Benchmark for Sc(CH3PO3)F·H2O (P212121)

Volume
- experiment: 10.21 Å³/atom (93 K, diffraction)
- calculated, DFT-r2SCAN: 10.23 Å³/atom
- calculated, r2SCAN+rVV10: 9.83 Å³/atom